cubic C1 N3 Ti4 (Pm-3m, cubic) was studied in DFT (PBEsol), where its cell volume per atom equals 9.4 Å^3/atom. When unstrained ReB2 (P63/mmc) is measured, the volume is 9.08 Å³/atom (diffraction). Within DFT (PBE), hexagonal ReB2 (P6_3/mmc, hexagonal) (uniaxially strained by +1% along [0001]) is found to have a cell volume per atom of 9.2 Å^3/atom. Experimentally, AgCl (Fm-3m) at ambient pressure has a volume of 21.33 Å³/atom (diffraction). rock-salt AgCl (Fm-3m) (at 6 GPa) was studied in DFT (PBEsol), where its cell volume per atom equals 18.6 Å^3/atom. CdZnS2 (P-4m2) was studied in PET-OMAD-S (machine-learned potential), where its cell volume per atom equals 21.8 Å^3/atom. When TiFe2Sn (Fm-3m) is measured, the volume is 14.01 Å³/atom (diffraction). Heusler TiFe2Sn (Fm-3m) was studied in DFT (r2SCAN), where its cell volume per atom equals 13.5 Å^3/atom. Within DFT (PBEsol), rhombohedral N1 Ru1 W1 (R3m, rhombohedral) is found to have a cell volume per atom of 11.4 Å^3/atom. zinc-blende GaSb (F-43m, cubic) was studied in DFT-LDA, where its cell volume per atom equals 27.8 Å^3/atom. When CaTl (Pm-3m) is measured, the volume is 28.47 Å³/atom (diffraction). Within optB88-vdW, CsCl-type CaTl (Pm-3m, cubic) is found to have a cell volume per atom of 28.8 Å^3/atom. trigonal ordered In0.5Al0.5P (P3m1, trigonal) was studied in DFT (PBE), where its cell volume per atom equals 23.5 Å^3/atom. Experimentally, unstrained Mo (Im-3m) has a volume of 15.58 Å³/atom (diffraction). Mo (Im-3m) (+2% uniaxial strain along [111]) was studied in DFT (r2SCAN), where its cell volume per atom equals 15.7 Å^3/atom. Experiment gives CaMgC2O6 (R-3) at ambient pressure a volume of 10.67 Å³/atom (297 K, diffraction). Within DFT (PBEsol), dolomite (CaMgC2O6) (at p = 3 GPa) is found to have a cell volume per atom of 10.3 Å^3/atom. In experiments on RhSe2 (Pa-3), the volume is 17.84 Å³/atom (diffraction). pyrite-type RhSe2 was studied in DFT (PBEsol) (remark: doubtful), where its cell volume per atom equals 17.9 Å^3/atom.